Q: What does r²SCAN give for Ba4I3ClF4 (space group P4mm)?
A: The theoretical density is 5.08 g/cc, the energy above the lowest-energy combination of other phases is 15 meV/atom and the cohesive energy (E_coh) is 4.69 eV atom⁻¹.

Task: estimate the r²SCAN result for IrNiTi2 (space group Fm-3m).
Answer: net magnetization 0.00 μB/atom

Q: What does PET-OMat, harmonic (on a structure that the potential relaxed and DFT didn't) give for NpAcO4 (space group C2/c)?
A: The lowest zone-center optical phonon frequency (MLIP, imaginary shown as negative) is 74 1/cm, the highest zone-centre mode wavenumber from an ML force field neglecting LO/TO splitting is 630 1/cm, the lowest vibrational wavenumber among modes that double the unit cell (machine-learned force field, negative when imaginary) is 48 1/cm, the frequency of the most unstable phonon mode with a machine-learned interatomic potential (negative, or 0 if all modes are stable) is 0 1/cm, the maximum phonon frequency (machine-learning potential) is 630 1/cm and the average vibrational frequency calculated with a machine-learned force field is 264 1/cm.

Q: What does r2SCAN+U fit to orders, Monte Carlo give for LiFeF4 (space group I41md) (transition: Néel)?
A: The Néel temperature TN from a fit to the energies of magnetic orderings is 101 K.

Task: estimate the r2SCAN+rVV10 result for rubidium lead bromide (RbPbBr3) (space group P-1).
Answer: theoretical density 4.74 g/cc, energy above the lowest-energy combination of other phases 33 meV/atom and cohesive energy (E_coh) 3.10 eV atom⁻¹

Task: estimate the HSE06 result for Si5As2P2H8 (space group C2).
Answer: computed smallest direct gap 1.94 eV

Q: What does r²SCAN give for BaLi2F4 (space group P2)?
A: The net magnetization is 0.00 μB/atom.

Q: What does r2SCAN+rVV10 give for Rb2LiAs (space group Cmcm)?
A: The theoretical density is 3.17 g/cc, the energy above the lowest-energy combination of other phases is -8 meV/atom and the cohesive energy (E_coh) is 2.16 eV atom⁻¹.

Q: What does r²SCAN give for Ba2AgO2Cl2 (space group I4/mmm)?
A: The theoretical density is 5.37 g/cc, the energy above the lowest-energy combination of other phases is -36 meV/atom, the cohesive energy (E_coh) is 4.41 eV atom⁻¹ and the DOS at the Fermi level is 0.10 per eV per atom.

Task: estimate the r²SCAN result for AlMn3N (space group Pm-3m).
Answer: average volume per atom 12.2 Å³/atom

Q: What does r²SCAN give for ThBaAt6 (space group P21)?
A: The computed smallest direct gap is 2.98 eV.

Q: What does r²SCAN give for CaCl2-type platinum dioxide?
A: The theoretical density is 11.73 g/cc and the cohesive energy (E_coh) is 4.41 eV atom⁻¹.
When PtO2 (P-3m1) is measured, the density is 10.2 g/cm³.

Q: What does r²SCAN give for Ni5Mo2Ta12 (space group F222)?
A: The net magnetization is 0.08 μB/atom.

Q: What does r2SCAN+rVV10 give for CdNbBr6 (space group P312)?
A: The ΔHf is -1.00 eV atom⁻¹.

Task: estimate the r2SCAN+U result for Ra3CoO5 (space group P63mc).
Answer: first-step weight loss due to O2 release 2.0 %

Task: estimate the DD-r2SCANH result for magnesium aluminate spinel.
Answer: DD-r²SCANH Eg(min. direct) − Eg(fundamental) 0.01 eV

Task: estimate the PBE result for Co3HfB2 (space group Cmmm) (no spin).
Answer: ΔHf -0.59 eV atom⁻¹

Task: estimate the r²SCAN result for BeB2Se4 (space group I-4).
Answer: shear modulus G 62 GPa and Young's modulus of elasticity 147 GPa

Task: estimate the r2SCAN+U result for Cs3NiO6 (space group C2/m).
Answer: computed smallest direct gap 0.80 eV

Task: estimate the the learned potential PET-MAD result for LuSbO4 (space group P2/c).
Answer: E(lowest other structure found) − E(crystal) with both relaxed by an MLIP alone 14 meV/atom

Task: estimate the PBEsol, quasi-harmonic to first order result for ThAl2CaO6 (space group Pmn21).
Answer: direction-averaged linear CTE at room temperature from PBEsol 7.4 10⁻⁶/K, PBEsol mean coefficient of linear thermal expansion (CLTE) between 300 and 1000 K 9.3 10⁻⁶/K, PBEsol Grüneisen parameter γ at room temperature 1.37 and isochoric thermal pressure coefficient at room temperature calculated with the PBEsol functional 4.02 MPa/K

Q: What does HSE06 give for copper silver selenide (AgCuSe) (space group Pnma)?
A: The computed Eg is 0.69 eV.

Q: What does PBEsol+DMFT at 600 K with no U on the anions and a fixed double counting, paramagnetic give for Co2TeO6 (space group P312) (double counting: fixed, kelvin: 600)?
A: The DMFT-calculated electronic gap of the paramagnet is 0.0 eV, the maximum single-axis long-lived local moment of the paramagnetic phase from DMFT is 2.5 μ_B and the largest equal-time local moment along one axis in DMFT is 2.64 μ_B.

Task: estimate the r²SCAN result for Zn8Ag9Sr2 (space group R-3m).
Answer: net magnetization 0.00 μB/atom

Task: estimate the r²SCAN result for NaMg3InS5 (space group C2/m).
Answer: computed smallest direct gap 2.59 eV

Q: What does r2SCANh give for AlSi4C4N (space group R3m)?
A: The ΔHf is -0.56 eV atom⁻¹.

Task: estimate the r²SCAN result for PbCs4O4 (space group Cmcm).
Answer: net magnetization 0.00 μB/atom

Task: estimate the HSE06 result for Zn3MgTeS3 (space group Cm).
Answer: computed Eg 2.89 eV

Q: What does r²SCAN give for Os4GdGeSi (space group Cmmm)?
A: The ΔHf is -0.37 eV atom⁻¹.

Q: What does a learned potential, harmonic, on a structure that the potential relaxed and DFT didn't give for defect chalcopyrite cadmium thioaluminate?
A: The lowest zone-center optical phonon frequency (MLIP, imaginary shown as negative) is 92 1/cm, the highest zone-centre mode wavenumber from an ML force field neglecting LO/TO splitting is 461 1/cm, the lowest vibrational wavenumber among modes that double the unit cell (machine-learned force field, negative when imaginary) is 50 1/cm, the frequency of the most unstable phonon mode with a machine-learned interatomic potential (negative, or 0 if all modes are stable) is 0 1/cm, the maximum phonon frequency (machine-learning potential) is 520 1/cm and the average vibrational frequency calculated with a machine-learned force field is 263 1/cm.
Experiment gives it a highest zone-centre phonon of 447 cm⁻¹ (at room temperature, by Raman scattering, on a single crystal).

Q: What does G0W0@HSE06 give for 1T-MnLi2O2?
A: The spin-conserving Eg^dir (G0W0/HSE06) is 5.57 eV, the CBM spin splitting ΔE_CBM (G₀W₀/HSE06) is 0.00 eV, the Eg (G0W0/HSE06) is 5.56 eV and the valence band edge spin splitting (HSE06+G0W0) is 0.00 eV.

Q: What does r2SCAN+rVV10 give for VCsBr3 (space group Pm-3m)?
A: The shear modulus G is 22.1 GPa and the Young's modulus of elasticity is 54 GPa.